* rhombohedral Li$_2$Zn$_6$Al$_{15}$TaO$_{32}$ (R-3m, #166): r2SCAN volume 9.6 Å³ per atom
* orthorhombic CsY$_{14}$Ge$_{12}$Te$_2$ (Immm, #71): r²SCAN, for its lowest face surface energy 0.15 J/m², work function 2.10 eV
* tetragonal Rb$_3$Mg$_2$ICl$_6$ (I4/mmm, #139): HSE06 calculated band gap 4.95 eV
* rhombohedral Cd$_9$In$_{14}$GeS$_{32}$ (R3m, #160), (11-20)-oriented surface: r2SCAN surface energy 0.60 J/m²
* trigonal Co$_3$Ir$_2$Zn$_2$Ga$_4$ (P-3m1, #164), (01-14)-oriented surface, spin-unpolarized: PBEsol surface energy 1.56 J/m²
* tetragonal Li$_3$PO$_4$ (I-42m, #121): G₀W₀@r²SCAN calculated band gap by G0W0 9.83 eV [experiment: Li3PO4 (Pnma): optical gap = 8.16 eV (single crystal, 293 K, optical absorption edge at K = 100 cm-1)]
* cubic Ag$_3$ThO$_4$ (Pm-3n, #223): r2SCAN net magnetic moment 0.00 μB per atom
* Rb2ZnBeFeTe4 (I222): r²SCAN+rVV10 largest atomic moment 3.30 μB, magnetisation 0.00 T, lead of parallel spins over the best other order -41 meV per magnetic atom
* monoclinic LaYGaN$_3$ (C2/c, #15): r²SCAN+rVV10 calculated band gap 2.15 eV
* orthorhombic LiTlZn$_2$O$_4$ (Pmn2$_1$, #31): r²SCAN+rVV10 density 6.75 g/cm³, energy above competing phases 16 meV/atom, cohesive energy 3.82 eV/atom
* MgPd2Sb (Fm-3m): r2SCAN density 8.72 g/cm³, energy above competing phases 31 meV/atom, cohesive energy 3.71 eV/atom, states at Fermi level 0.30 per eV per atom
* cubic Na$_3$Ca$_2$Th$_3$F$_{18}$ (Im-3m, #229): r²SCAN+rVV10 net magnetic moment 0.00 μB per atom